DFT results

Hf2SiB6 (space group P6/mmm) was studied in r2SCAN, where its volume per atom equals 9.7 Å^3/atom. Within PBEsol, Ga5P2As3 (space group C2) is found to have a lowest ω_opt(Γ) (< 0 if imaginary) of 93.10 cm⁻¹. Within PBEsol, SrPbCl4 (space group P4/mmm) is found to have a theoretical bandgap energy of 3.13 eV. Within r2SCAN, MgZn4Se3Te2 (space group Cm) (+2% (001) biaxial strain) is found to have an εs of 9.7. Within r2SCAN, Ti5Ge (space group Cmmm) (on the lattice of Ti5Sn) (remark: without LO-TO splitting) is found to have a highest-frequency Γ mode without LO–TO splitting of 261 cm⁻¹. Within r2SCAN, Cd3HgTe4 (space group R3m) (remark: doubtful) is found to have an isotropic average of the lattice thermal conductivity tensor at 300 K of 1.780 W m⁻¹ K⁻¹, a c-axis component of the lattice thermal conductivity tensor at 300 K of 1.369 W m⁻¹ K⁻¹ and a directionally averaged lattice thermal conductivity at 300 K without isotope scattering of 1.796 W m⁻¹ K⁻¹. MgHg3O4 (space group Cmmm) was studied in PBEsol, where its lowest ω_opt(Γ) (< 0 if imaginary) equals -199.9 cm⁻¹. Within SG4, HfPbSi2O8 (space group I-4m2) is found to have a theoretical smallest valence-to-conduction band gap at the same k-point of 1.394 eV. Within r2SCAN, TiAg3Se4 (space group P-43m) is found to have an a-axis lattice constant of 6.210 Å, a ρ_calc of 4.767 g/cc and a nearest-neighbor distance averaged over all atoms of 2.502 Å. In3AlS6 (space group Cm) (under 2 GPa) was studied in HSE06+D3 (remark: without LO-TO splitting), where its highest-frequency Γ mode without LO–TO splitting equals 556 cm⁻¹. LaAsS2 (space group Cm) was studied in HSE06, where its theoretical smallest valence-to-conduction band gap at the same k-point equals 1.321 eV. ScZrSi4 (space group F-43m) was studied in PBEsol, where its ΔHf equals -0.38 eV per atom. Within r2SCAN, Rb2TlTaSe4 (space group I-42m) is found to have an average electron effective mass of 1.05 m0. ZrPtPb (space group F-43m) was studied in r2SCAN (remark: without LO-TO splitting), where its highest-frequency Γ mode without LO–TO splitting equals 173 cm⁻¹. LiSiNO (space group Pmmn) was studied in MACE-MPA-0+D3(BJ) (machine-learned potential), where its ΔHf equals -1.82 eV per atom. Within PBEsol+SOC, RhNiAg4 (space group Pmmm) (constrained to the RhPdAg4 lattice) is found to have a DOS near EF (about ±0.2 eV) of 0.868 states/eV per atom, a highest spin moment of any atom of 0.479 μB and a highest atom-resolved orbital moment mL in absolute value of 0.085 μB. FrLi3S2 (space group P-3m1) was studied in r2SCAN, where its ρ_calc equals 2.531 g/cc, its nearest-neighbor distance averaged over all atoms equals 2.509 Å, its a-axis lattice constant equals 5.961 Å, its cell length c equals 6.566 Å and its average distance from the Li site to its 2 nearest neighbors equals 2.228 Å. rhombohedral vanadium sesquioxide was studied in LDA (remark: doubtful: it includes the strain energy of another functional's geometry), where its ΔHf equals -2.56 eV per atom. Measurements on V2O3 (R-3c) find a formation enthalpy of -1226 kJ/mol (298 K). Cs2H2FCl3 (space group Fmm2) was studied in PBEsol, where its ΔHf equals -1.61 eV per atom. Within PET-OMat-S (machine-learned potential), Cs8AsPI2 (space group C2/m) is found to have a speed of sound (shear waves, polycrystal) of 0.831 km/s and a Debye temperature (elastic) of 70.77 K. MnSn (space group P2_13) was studied in PBEsol, where its DOS near EF (about ±0.2 eV) equals 0.554 states/eV per atom, its spin polarization around the Fermi energy equals -32.07 % and its highest spin moment of any atom equals 2.408 μB. In2B3As3Sb2 (space group Imm2) (under 16 GPa) was studied in r2SCAN (remark: doubtful: the k-mesh, or the interpolation on it, may be too coarse), where its lowest ω_opt(Γ) (< 0 if imaginary) equals -70.06 cm⁻¹. HfZrN2O (space group I4mm) was studied in PBEsol, where its lowest ω_opt(Γ) (< 0 if imaginary) equals 167.6 cm⁻¹, its ε∞ (isotropic average) equals 5.670 and its long-wavelength refractive index n∞ averaged over polarisation directions equals 2.381. Within HSE03, Mn2CoSn (space group F-43m) is found to have a magnetization M of 2.27 μB/atom. Measurements on Mn2CoSn (F-43m) find a saturation moment per atom of 0.745 μB (polycrystal, 5 K, SQUID).